DFT results

According to HSE06, SrMgBeN2 in I4mm has a calculated band-gap energy of 1.05 eV.

At the r²SCAN level, BiSb₃Nb₄O₁₆ in #1 shows a mean electronic dielectric constant ε_∞ of 5.361 and an isotropically averaged refractive index n(λ → ∞) of 2.315.

According to mBJ, B5N2P2As in Imm2 has a reciprocal of the direction-averaged inverse hole effective mass of 0.353 m_0.

At the vdW-DF2 level, RbAgF2 in R-3m (remark: without LO-TO splitting) shows an ω_max(Γ) of 439 cm-1.

According to PET-OMAD-S (machine-learned potential), rock-salt HfN in Fm-3m (+1.8% shear strain between [110] and [001]) has a lowest ω_opt(Γ) (< 0 if imaginary) of 515.2 cm-1.

At the LDA level, CdMgSeTe in #24 (remark: doubtful: it includes the strain energy of another functional's geometry) shows a formation energy per atom of -0.71 eV per atom.

At the N12 level, MgScGa₆ in #123 shows a cell volume per atom of 16.8 Å^3/atom.

At the r²SCAN level, K₂RhO₂F in #164 shows a formation energy per atom of -1.78 eV per atom.

According to PBEsol+SOC, Ge₂MoSiO₆ in #146 has a net magnetization of 0.20 Bohr magnetons per atom.

According to PBEsol, Li₂CdThTe₄ in #10 (remark: without LO-TO splitting) has an ω_max(Γ) of 270 cm-1.

According to r²SCAN, chalcopyrite CuAlS₂ has a cell volume per atom of 18.4 Å^3/atom. Experimentally, it has a volume of 18.38 Å³/atom (diffraction).

According to r²SCAN, 3R-NbSe₂ in #160 has a mean density of states in a window of roughly ±0.2 eV centred on E_F of 0.917 states/eV per atom and a Fermi-surface average of v_F of 2.354 10⁵ m/s.

According to MS-B86bl, Ga3Pt2 in P-3m1 has a mean density of states in a window of roughly ±0.2 eV centred on E_F of 0.238 states/eV per atom.

According to r2SCAN+D3(BJ), Hf₂SnS₄TeSe in #8 (applied [100]–[010] shear of +3.38%) has a lowest ω_opt(Γ) (< 0 if imaginary) of 45.50 cm-1.

At the PBEsol level, ZrNi₂P₂ in #164 shows a formation energy per atom of -1.00 eV per atom.

At the PBEsol level, La2MgZnN in P4/mmm shows a bulk modulus K of 72 GPa.

At the PET-OMat-S (machine-learned potential) level, Sc₂HfN₃ in #164 shows a lowest ω_opt(Γ) (< 0 if imaginary) of 135.0 cm-1.

According to HISS, rhombohedral KNbO3 in R3m has a cell volume per atom of 12.7 Å^3/atom. Experimentally, KNbO3 (P4mm) has a volume of 12.98 Å³/atom (diffraction).

According to LDA, GaAlNAs in #115 has a mean density of states in a window of roughly ±0.2 eV centred on E_F of 0.156 states/eV per atom.

At the PBEsol level, LuAgSn in #186 (remark: doubtful) shows a Drude plasma frequency for light polarized along c of 1.672 eV.

According to r²SCAN, Ba₃Sc₄O₉ in #148 (ε_biax = +4.5% in the (11-20) plane, all other strains zero) has an average nearest-neighbor distance of 2.242 Å, a distance from scandium to the closest atom in its first coordination shell of 2.098 Å and a longest center-to-vertex distance in the Sc coordination polyhedron of 2.370 Å.

At the LDA level, PdCu2Al in F-43m shows a mean density of states in a window of roughly ±0.2 eV centred on E_F of 0.324 states/eV per atom and a Fermi-surface average of v_F of 10.48 10⁵ m/s.

According to PBEsol, K₂ScTlI₆ in #146 has a bulk modulus K of 13 GPa.

According to WC, MgTi₅ in #187 has a formation energy per atom of 0.06 eV per atom.

According to PBEsol, InAl₅As₃P₃ in #156 has a C13 of 40.88 GPa, a C33 of 147.2 GPa, a C44 of 34.08 GPa, a Poisson's ratio ν_H in the Hill approximation of 0.278, a Vickers hardness H_V from an empirical formula of 5.946 GPa and an aggregate compressional wave velocity V_P of 6.046 km s⁻¹.

According to PBEsol, Ni₃Sn in #194 (uniaxial strain ε = +1.2% along [1-100]) has a mean density of states in a window of roughly ±0.2 eV centred on E_F of 0.597 states/eV per atom, a strain energy per atom of 1.237 meV/atom and a uniaxial normal stress (compression negative) of 2.612 GPa.

According to r²SCAN, B₄P₂AsSb in #25 (under 5 GPa) has a cell volume per atom of 13.2 Å^3/atom.

According to PET-OMat-S (machine-learned potential), cubic BaF₂ in #225 (+1.6% (110) biaxial strain) has a lowest ω_opt(Γ) (< 0 if imaginary) of 155.7 cm-1, an average lattice thermal conductivity at room temperature of 3.680 W/m-K and an orientation-averaged phonon thermal conductivity at room temperature for isotopically pure material of 3.685 W/m-K. Experimentally, unstrained BaF2 (fluorite, Fm-3m) has a thermal conductivity of 0.12 W/(cm K) (single crystal, 273 K).

At the PBEsol level, Pb₃MgSe₂Te₂ in #160 shows a θ_D from the mean sound velocity of 197.5 K.

According to WC, SnHfO3 in R3m has a reciprocal of the direction-averaged inverse hole effective mass of 0.851 m_0.

At the PBEsol level, Cs₃TeO₄F in #215 (remark: without LO-TO splitting) shows an ω_max(Γ) of 764 cm-1.

According to PBEsol, BaMgOS in #186 has a C13 of 42.70 GPa, a C33 of 77.68 GPa, a C44 of 29.59 GPa, a Poisson's ratio ν_H in the Hill approximation of 0.315, an aggregate compressional wave velocity V_P of 4.813 km s⁻¹ and a polycrystalline shear wave velocity of 2.504 km s⁻¹.